Computed values

sulvanite-type Cu₃NbS₄ in P-43m, No. 215 | B3LYP | calculated minimum direct energy gap 3.49 eV | calculated band-gap energy (incl. SOC) 3.02 eV | mass density 3.73 g/cm^3 | E_hull (compound itself excluded from the hull) -112 meV/atom
In₂SiS₃ in P-1, No. 2 | r²SCAN+rVV10 | E_f -0.57 eV per atom
Hf-Bi compound HfBi₄ in P4/mcc, No. 124 | r²SCAN+rVV10 | total magnetic moment per atom 0.00 μ_B/atom
CaAs in P-62m | r²SCAN+rVV10 | volume 26.0 Å3/atom; vs experiment: volume = 26.39 Å³/atom (diffraction)
Hg2Nb2O7 in Fd-3m | HSE | calculated VBM–CBM gap 2.05 eV; vs experiment: band gap = 1.8 eV (n-type electrode)
Bi₂O₂Te in I4/mmm, No. 139, (001)-oriented surface | r²SCAN (remark: may be polar) | surface formation energy 0.99 J m-2
Ni5AsSe2 in I4/mmm | r²SCAN+rVV10 | B_0 55 GPa
cubic CdO₂ in Pa-3, No. 205 | r²SCAN | shear modulus G 39 GPa | Young's modulus of elasticity 107 GPa
ZrGe₄O₁₀ in P-1, No. 2, (-112)-oriented surface | r²SCAN | surface formation energy 1.06 J m-2
Hf₃C₂O in P-3m1, No. 164, (01-12)-oriented surface, slab: large | r²SCAN | adsorption energy E_ads of F at the r2SCAN level -3.10 eV
Zr-Cu compound Zr₂Cu in C2/m, No. 12, (40-1)-oriented surface | r²SCAN | surface formation energy 1.84 J m-2
calcium gallium arsenide (Ca₃GaAs₃) in Pnma, No. 62 | the study of doping limits (r²SCAN+rVV10, against HSE06's band edges) | n-type Fermi-level limit below E_C -0.15 eV | p-type doping limit relative to the valence band maximum -0.30 eV